ordered CsSn<sub>0.5</sub>Ge<sub>0.5</sub>I<sub>3</sub> (No. 83) | DFT (PBE) | formation enthalpy: -1.0 eV/atom
ilmenite-type MgMnO<sub>3</sub> | r2SCAN meta-GGA (remark: doubtful: it includes the strain energy of another functional's geometry) | formation enthalpy: -2.5 eV/atom
Zn4Te2SSe (P1) | PET-OMat-S (machine-learned potential) | formation enthalpy: -0.6 eV/atom
SrAgMnF<sub>6</sub> (No. 15) | PBE+U | formation enthalpy: -2.9 eV/atom
C<sub>3</sub>Si<sub>5</sub> (No. 160) | DFT (PBEsol) (remark: doubtful: it includes the strain energy of another functional's geometry) | formation enthalpy: 0.1 eV/atom
B2 ScAg | LAK | formation enthalpy: -0.1 eV/atom [observed: formation enthalpy = -52.5 kJ/mol]
Cs<sub>6</sub>Cr<sub>2</sub>O<sub>5</sub> (No. 8) | DFT (PBE) | formation enthalpy: -1.3 eV/atom
PtCo3Ge4 (Pm) | PET-OMat-S (machine-learned potential) | formation enthalpy: -0.3 eV/atom
RuMoCN (No. 186) | r2SCAN meta-GGA | formation enthalpy: 0.2 eV/atom
ordered Hg<sub>0.5</sub>Zn<sub>0.5</sub>Te (No. 115) | PET-MAD-S 1.6 (machine-learned potential) | formation enthalpy: -0.4 eV/atom
MoW (P3m1) | r2SCAN meta-GGA | formation enthalpy: 0.4 eV/atom
ordered Al<sub>0.75</sub>Ga<sub>0.25</sub>P<sub>0.25</sub>As<sub>0.75</sub> (No. 25) | DFT-LDA | formation enthalpy: -0.5 eV/atom
ZnRh2O4 (Fd-3m) | TPSS (remark: doubtful: it includes the strain energy of another functional's geometry) | formation enthalpy: -1.0 eV/atom
Ni7Al2Ge2 (P-6m2) | AM05 | formation enthalpy: -0.4 eV/atom
TaW<sub>5</sub>Mo<sub>2</sub> (No. 6) | rev-vdW-DF2 (remark: doubtful: it includes the strain energy of another functional's geometry) | formation enthalpy: 0.0 eV/atom
InGa2N2Bi (P3m1) | DFT-LDA | formation enthalpy: -0.2 eV/atom
CrTa (No. 65) | DFT (PBE) | formation enthalpy: 0.2 eV/atom
PbSi2C3 (P3m1) | vdW-DF-C09 (remark: doubtful: it includes the strain energy of another functional's geometry) | formation enthalpy: 0.6 eV/atom
ordered ScTa<sub>0.5</sub>Nb<sub>0.5</sub>O<sub>4</sub> (No. 82) | vdW-DF2 (remark: doubtful: it includes the strain energy of another functional's geometry) | formation enthalpy: -3.4 eV/atom
TiTaSe<sub>4</sub> (No. 65) | DFT (PBEsol) | formation enthalpy: -0.8 eV/atom
ordered W<sub>0.75</sub>Mo<sub>0.25</sub>Ge<sub>0.25</sub>Si<sub>1.75</sub> (No. 8) | PET-MAD-S 1.6 (machine-learned potential) | formation enthalpy: -0.3 eV/atom
Ru<sub>3</sub>Si (No. 225) | vdW-DF2 (remark: doubtful: it includes the strain energy of another functional's geometry) | formation enthalpy: 0.3 eV/atom
Sc<sub>2</sub>GaN<sub>3</sub> (No. 164) | LAK (remark: doubtful: it includes the strain energy of another functional's geometry) | formation enthalpy: -1.4 eV/atom
Co<sub>2</sub>Pt<sub>2</sub>GaGe (No. 187) | DFT (PBE) (remark: doubtful: it includes the strain energy of another functional's geometry) | formation enthalpy: -0.2 eV/atom